{"formula": "YInV2O8", "sg": "I-4m2", "case": "Ta substituting for V (site 2 of 2), 1 in 6", "xc": "r2SCAN", "a-axis lattice constant [Å]": 7.024, "lattice parameter c [Å]": 6.344, "mean dopant-site bond length (CN = 4) [Å]": 1.832, "relative change in volume per atom [%]": 2.143}
{"formula": "zinc-blende ZnS", "sg": "F-43m", "case": "Te substituting for Zn, 1 out of 16", "xc": "r2SCAN", "a-axis lattice constant [Å]": 5.455, "mean dopant-site bond length (CN = 4) [Å]": 2.782, "relative change in volume per atom [%]": 3.697}
{"formula": "Sn2MnTe4", "sg": "C2/m", "xc": "PBEsol", "a-axis lattice constant [Å]": 15.05, "b lattice parameter [Å]": 4.066, "lattice parameter c [Å]": 7.347, "theoretical density [g/cm^3]": 6.592, "⟨d_NN⟩ [Å]": 2.810, "conventional unit-cell parameter β [°]": 115.9}
{"formula": "Cu2ZnSnSe2Te2", "sg": "Fmm2", "case": "Co substituting for Cu, 1 out of 8", "xc": "r2SCAN", "a-axis lattice constant [Å]": 8.330, "b lattice parameter [Å]": 8.433, "lattice parameter c [Å]": 11.78, "mean dopant-site bond length (CN = 4) [Å]": 2.487, "relative change in volume per atom [%]": 0.109}
{"formula": "Ti2Ta2Ru3Cu", "sg": "R3m", "xc": "r2SCAN", "a-axis lattice constant [Å]": 4.392, "lattice parameter c [Å]": 21.57}
{"formula": "SrMg2Rh", "sg": "Cmcm", "xc": "r2SCAN", "a-axis lattice constant [Å]": 4.338, "b lattice parameter [Å]": 11.23, "lattice parameter c [Å]": 8.037}
{"formula": "Ga8TeSe5S2", "sg": "P1", "case": "Cd substituting for Ga (site 6 of 8), 1 out of 16", "xc": "rVV10", "a-axis lattice constant [Å]": 3.878, "b lattice parameter [Å]": 6.698, "lattice parameter c [Å]": 16.35, "mean dopant-site bond length (CN = 4) [Å]": 2.625, "relative change in volume per atom [%]": 0.011}
{"formula": "γ-InSe", "sg": "R3m", "case": "Ti substituting for Se (site 1 of 2), 1 in 14", "xc": "r2SCAN+D3(BJ)", "a-axis lattice constant [Å]": 4.055, "lattice parameter c [Å]": 24.08, "mean dopant-site bond length (CN = 3) [Å]": 2.645, "relative change in volume per atom [%]": -3.664}
{"formula": "HfPd2O6", "sg": "P-31m", "xc": "HSE06", "a-axis lattice constant [Å]": 5.048, "lattice parameter c [Å]": 4.482, "theoretical density [g/cm^3]": 8.180, "⟨d_NN⟩ [Å]": 1.986, "mean Hf–neighbor distance (6 nearest neighbors) [Å]": 2.089}
{"formula": "K2Ag2GeS4", "sg": "Fddd", "case": "Ba substituting for K, 1 out of 8", "xc": "r2SCAN", "a-axis lattice constant [Å]": 6.325, "b lattice parameter [Å]": 13.33, "lattice parameter c [Å]": 21.39, "mean dopant-site bond length (CN = 17) [Å]": 3.760, "relative change in volume per atom [%]": 0.284}
{"formula": "Ba2PtCu", "sg": "R3m", "case": "Zr substituting for Ba (site 1 of 2), 1 out of 14", "xc": "r2SCAN", "a-axis lattice constant [Å]": 4.474, "lattice parameter c [Å]": 24.98, "mean dopant-site bond length (CN = 6) [Å]": 2.788, "relative change in volume per atom [%]": -2.299}
{"formula": "Ir2CoNiAl4", "sg": "P4/mmm", "xc": "r2SCAN", "a-axis lattice constant [Å]": 4.180, "lattice parameter c [Å]": 5.823}
{"formula": "WTi3C4", "sg": "I4/mmm", "xc": "r2SCAN", "a-axis lattice constant [Å]": 4.318, "lattice parameter c [Å]": 8.670, "theoretical density [g/cm^3]": 7.715, "⟨d_NN⟩ [Å]": 2.158, "closest atom–atom distance [Å]": 2.156}
{"formula": "Ru2ZnAl3", "sg": "P4/mmm", "case": "Mg substituting for Zn, 1 out of 4", "xc": "r2SCAN", "a-axis lattice constant [Å]": 3.105, "lattice parameter c [Å]": 8.632, "mean dopant-site bond length (CN = 10) [Å]": 2.749, "relative change in volume per atom [%]": 1.433}
{"formula": "Ti2In5", "sg": "P4/mbm", "expt.": "a = 10.004, c = 2.998 Å (single crystal, X-ray diffraction)", "xc": "PBEsol", "a-axis lattice constant [Å]": 9.933, "lattice parameter c [Å]": 2.966}
{"formula": "Hf6MnSn2", "sg": "P-62m", "xc": "r2SCAN", "a-axis lattice constant [Å]": 7.980, "lattice parameter c [Å]": 3.377}
{"formula": "LaNiO3", "sg": "R-3c", "case": "Ca substituting for La, 1 in 8", "xc": "r2SCAN", "a-axis lattice constant [Å]": 5.435, "lattice parameter c [Å]": 13.04, "mean dopant-site bond length (CN = 9) [Å]": 2.616, "relative change in volume per atom [%]": -1.318}
{"formula": "MnFePtNi", "sg": "Imm2", "case": "Au substituting for Ni, 1 out of 8", "xc": "PBEsol", "a-axis lattice constant [Å]": 3.643, "b lattice parameter [Å]": 3.680, "lattice parameter c [Å]": 7.380, "mean dopant-site bond length (CN = 12) [Å]": 2.672, "relative change in volume per atom [%]": 2.429}
{"formula": "Pt2In3", "sg": "P-3m1", "expt.": "a = 4.53, c = 5.51 Å (D5_13)", "xc": "r2SCAN", "a-axis lattice constant [Å]": 4.567, "lattice parameter c [Å]": 5.587, "theoretical density [g/cm^3]": 12.09, "⟨d_NN⟩ [Å]": 2.738, "closest atom–atom distance [Å]": 2.726}
{"formula": "CaLa2Pt2", "sg": "P4/mbm", "xc": "r2SCAN", "a-axis lattice constant [Å]": 8.040, "lattice parameter c [Å]": 4.107, "theoretical density [g/cm^3]": 8.857, "⟨d_NN⟩ [Å]": 3.081, "closest atom–atom distance [Å]": 3.074}
{"formula": "D03-ordered Fe3Al", "case": "Zn substituting for Fe (next to 8 Fe), 1 out of 24", "xc": "r2SCAN", "a-axis lattice constant [Å]": 5.794, "mean dopant-site bond length (CN = 8) [Å]": 2.490, "relative change in volume per atom [%]": 0.411}
{"formula": "KHSe", "sg": "Cc", "xc": "PBEsol", "a-axis lattice constant [Å]": 6.913, "b lattice parameter [Å]": 6.789, "lattice parameter c [Å]": 8.755, "theoretical density [g/cm^3]": 1.935, "⟨d_NN⟩ [Å]": 2.081, "average Se nearest-neighbor distance [Å]": 1.486}
{"formula": "tetragonal PdS", "case": "Cu substituting for Pd (site 2 of 3), 1 out of 16", "xc": "r2SCAN", "a-axis lattice constant [Å]": 6.462, "lattice parameter c [Å]": 6.643, "mean dopant-site bond length (CN = 4) [Å]": 2.327, "relative change in volume per atom [%]": -0.254}
{"formula": "Pd2Zn3", "sg": "R-3m", "case": "Hg substituting for Zn (next to 6 Pd and 8 Zn), 1 in 21", "xc": "r2SCAN", "a-axis lattice constant [Å]": 4.225, "lattice parameter c [Å]": 13.87, "mean dopant-site bond length (CN = 14) [Å]": 2.886, "relative change in volume per atom [%]": 1.765}
{"formula": "RuCu", "sg": "P-6m2", "xc": "r2SCAN", "a-axis lattice constant [Å]": 2.618, "lattice parameter c [Å]": 4.331, "theoretical density [g/cm^3]": 10.63, "⟨d_NN⟩ [Å]": 2.618, "closest atom–atom distance [Å]": 2.618}
{"formula": "Pt4Cu2Al9", "sg": "P3m1", "case": "In substituting for Al (site 6 of 9), 1 out of 27", "xc": "r2SCAN", "a-axis lattice constant [Å]": 4.216, "lattice parameter c [Å]": 15.35, "mean dopant-site bond length (CN = 11) [Å]": 2.861, "relative change in volume per atom [%]": 1.017}
{"formula": "Ca3NiAl3Si2", "sg": "P-62m", "xc": "r2SCAN", "a-axis lattice constant [Å]": 6.860, "lattice parameter c [Å]": 4.309, "theoretical density [g/cm^3]": 2.989, "⟨d_NN⟩ [Å]": 2.744, "closest atom–atom distance [Å]": 2.678}
{"formula": "Au2Sb", "sg": "P63/mmc", "case": "Si substituting for Sb, 1 out of 8", "xc": "r2SCAN", "a-axis lattice constant [Å]": 4.069, "lattice parameter c [Å]": 8.961, "mean dopant-site bond length (CN = 6) [Å]": 2.596, "relative change in volume per atom [%]": -2.379}
{"formula": "MoAl5", "sg": "R-3c", "case": "Bi substituting for Al (next to 10 Al and 2 Mo), 10% Bi doping", "xc": "r2SCAN", "a-axis lattice constant [Å]": 5.025, "lattice parameter c [Å]": 26.84, "mean dopant-site bond length (CN = 12) [Å]": 2.913, "relative change in volume per atom [%]": 8.028}
{"formula": "K2Pb2O3", "sg": "I213", "expt.": "a = 8.42 Å (cubic, X-ray diffraction)", "xc": "r2SCAN", "a-axis lattice constant [Å]": 8.448}
{"formula": "Ti2Ir2Au", "sg": "P4/mbm", "xc": "r2SCAN", "a-axis lattice constant [Å]": 7.363, "lattice parameter c [Å]": 2.933}
{"formula": "In3PAs2", "sg": "Pm", "xc": "r2SCAN", "a-axis lattice constant [Å]": 7.401, "b lattice parameter [Å]": 4.271, "lattice parameter c [Å]": 10.46}